Computed values

compound  symmetry  theory  remark  result  lab value
RbAgC2  P4/mmm, #123  AM05  without LO-TO splitting  top optical phonon 1974 cm⁻¹  highest zone-centre phonon = 1961 cm⁻¹ (powder, Raman)
AlB2-type ZrB2  -  vdW-DF-cx  -  calculated band gap 0.00 eV  -